DFT results

Compound & Space group & System & Functional & Result & experimental value \\
\hline
iron disilicide & P4/mmm, No. 123 & -1.6% isotropic strain within the (001) plane & r2SCAN & V/N 12 Å^3/atom & unstrained FeSi2 (P4/mmm): volume 12.88 Å³/atom (diffraction) \\
NaRuF6 & P312, No. 149 & - & r2SCAN & maximum site-projected spin moment 1.840 μB & - \\
RbYIn2Cl6 & R3, No. 146 & - & SevenNet-0 (machine-learned potential) & c44 4.53 GPa; νH 0.426; longitudinal sound velocity vl (polycrystalline) 2.613 km/s; S-wave velocity of the polycrystalline material 0.940 km/s; θD from the mean sound velocity 97.28 K & - \\
Mo3WO12 & Cm, No. 8 & +2.4% isotropic strain within the (001) plane & vdW-DF & energy relative to the unstrained structure 4.874 meV/atom; ⟨σ∥⟩ (tension positive) 2.035 GPa & - \\
HfScB4 & P6/mmm, No. 191 & (2,2) superlattice & r2SCAN+rVV10 & formation energy per atom -1.0 eV per atom & - \\
Y2SSeH2 & P-3m1, No. 164 & - & PBEsol & bulk modulus B 94 GPa & - \\
LaYCu2 & P4/mmm & - & optPBE-vdW & average DOS within approximately ±0.2 eV of the Fermi level 0.861 states/eV per atom & - \\
ZrNi4Sn & F-43m, No. 216 & - & PBEsol & average DOS within approximately ±0.2 eV of the Fermi level 0.955 states/eV per atom; unscreened plasma energy averaged over polarisation directions 2.395 eV; ρ0λ averaged over transport directions 15.70 10⁻¹⁶ Ω m² & - \\